Simulation summary

Crystal; Symmetry; Case; Theory; Remark; Result; experiment
CdMgO8Sn2Zn2; Pm, #6; -; mBJ; doubtful; hole mass (harmonic mean over directions) 2.403 m_e; -
CCaO; I4mm, #107; -; MACE-MPA-0 (machine-learned potential); -; volume 14.5 Å³ per atom; -
wurtzite cadmium(II) telluride (10-10); P6_3mc, #186; 7.9 Å film; PBE+D3(BJ); -; electron affinity 3.82 eV; CdTe (cubic, F-43m): electron affinity = 4.28 eV
AlBNP; P3m1, #156; -; PBEsol; -; computed smallest direct gap 1.257 eV; -
bcc gold (111); -; 8.4 Å film; PBE+SOC; -; work function 4.80 eV; Au (Fm-3m): work function = 5.31 eV ((111) face)
O6Pb2SnTi; I4mm, #107; -; MACE-MPA-0 (machine-learned potential); -; volume 14.9 Å³ per atom; -
BaHfN2 (11-20); R3m, #160; 5.5 Å film; optB88-vdW; doubtful: the gap is so narrow that the bands may be crossed or inverted; computed smallest direct gap 0.143 eV; bulk BaHfN2 (P4/nmm): smallest direct gap = 2.18 eV (298 K, diffuse reflectance)
AsClFe; Pmn2_1, #31; neutral As vacancy, 24-atom cell; PBEsol; -; "mean outward shift of the defect site's first shell of neighbours 0.193 Å; largest shift of a host atom 0.207 Å"; -
SrPbGeO4; P212121; N substituting for O (site 1 of 4), 1 in 16; SevenNet-l3i5 (machine-learned potential); -; substitution energy 4.65 eV; -
CN5Ta4W2; Pm, #6; S at the N position (site 5 of 5), 1 in 10; WC; -; density of states within about 0.4 eV of the Fermi level 0.330 states/eV per atom; -
zinc-blende Si0.5Ge0.5; -; neutral Si vacancy, 54-atom cell, Ge-rich; PET-OMat-S (machine-learned potential); -; formation energy 2.63 eV; -
AgAl2Co; P4/mmm, #123; neutral antisite Al on the Co sublattice, under -2.4% of biaxial strain in the (001) plane (on the ordered crystal's own axes), 32-atom cell, from the pure elements; revPBE; doubtful: it includes the strain energy of another functional's geometry; formation energy 1.94 eV; -
K3NaSe2O6; P-3; -; PBEsol; -; bulk modulus 30 GPa; -
Bi2O6Zn; P4_2/mnm, #136; -; PET-OMat-S (machine-learned potential); -; volume 13.6 Å³ per atom; -
corundum-type diindium trioxide; R-3c, #167; neutral In vacancy, 30-atom cell; PBE; -; "net spin moment of the cell 3 μB; largest spin moment on one atom 0.535 μB"; -
BrCl2Na3; I4/mmm, #139; neutral Cl vacancy, 30-atom cell, from the pure elements; PBEsol+D3; doubtful: it includes the strain energy of another functional's geometry; formation energy 5.11 eV; -
CdHg3Zn2Te6; P1; -; Stillinger-Weber (force field); -; "shear modulus (Hill average) 17.06 GPa; Young's modulus (Hill average) 45.52 GPa; highest zone-centre vibration of the computed cell 259.8 cm⁻¹; energy of mixing from Cd2ZnTe3 and Hg2ZnTe3 in the Cc structure -0.056 meV/atom; Poisson's ratio (Hill average) 0.334; longitudinal speed of sound in a polycrystal 3.128 km/s"; -
HfSn (001); P2_13, #198; 5.6 Å film; PBEsol; -; "mean distance to the nearest neighbour 2.889 Å; distance between the film's outermost nuclei 3.687 Å; shortest distance between two atoms 2.874 Å"; -
AuSn4; -; (001) slab, about 10 Å thick; optB88-vdW; -; work function 4.57 eV; -
HfNi2Si2 (100); I4/mmm, #139; 9.3 Å film; PBEsol; -; "mean distance to the nearest neighbour 2.335 Å; distance between the film's outermost nuclei 7.836 Å; shortest distance between two atoms 2.202 Å"; -
Ga2In2SSe3; P3m1, #156; neutral S vacancy, 32-atom cell, from the pure elements; r2SCAN+D3(BJ); doubtful: it includes the strain energy of another functional's geometry; formation energy 3.82 eV; -
ordered Hf0.5Zr0.5N (11-20); P-6m2, #187; 7.9 Å film; PBEsol; -; surface energy 2.85 J/m²; -
face-centered cubic palladium; -; -; optB88-vdW; doubtful; density of states within about 0.4 eV of the Fermi level 1.571 states/eV per atom; -
Ag3In (100); I4/mmm, #139; 6.3 Å film; PBE; -; work function 4.14 eV; -